{"compound": "tetragonal MgB₂GeN₄", "space_group": "I4̄2m, tetragonal", "method": "GLLB-SC", "calculated E_gap [eV]": 5.50}
{"compound": "monoclinic Sn₂ZrSe₆", "space_group": "C2/m, monoclinic", "method": "r2SCAN+D3(BJ)", "volume per atom [A^3/atom]": 26.3}
{"compound": "trigonal ZrSn₄S₉Te", "space_group": "P3m1, trigonal", "method": "r2SCAN", "electronic DOS in a window of about ±0.4 eV centered on the Fermi energy [states/eV per atom]": 0.143}
{"compound": "tetragonal TaKN₂", "space_group": "I4̄2d, tetragonal", "method": "vdW-DF2", "remark": "without LO-TO splitting", "highest optical phonon frequency at Γ [cm⁻¹]": 975}
{"compound": "TaSe2", "space_group": "R-3m", "method": "HSE06+D3(BJ)", "volume per atom [A^3/atom]": 20.7, "experiment": "TaSe2 (P63/mmc): volume = 21.58 Å³/atom (diffraction)"}
{"compound": "AlB2-type scandium diboride", "system": "+1.6% biaxial strain in the (0001) plane", "method": "HSE06", "volume per atom [A^3/atom]": 10.2, "experiment": "unstrained ScB2 (P6/mmm): volume = 10.08 Å³/atom (diffraction)"}
{"compound": "orthorhombic CuLaCa", "space_group": "Cmcm, orthorhombic", "system": "on the lattice of CaLaNi", "method": "PBEsol", "lowest zone-centre optic mode frequency (negative when imaginary) [cm⁻¹]": 49.63}
{"compound": "Ti3Ir2CoAl3", "space_group": "P-62m", "method": "HSE06", "remark": "without LO-TO splitting", "highest optical phonon frequency at Γ [cm⁻¹]": 395}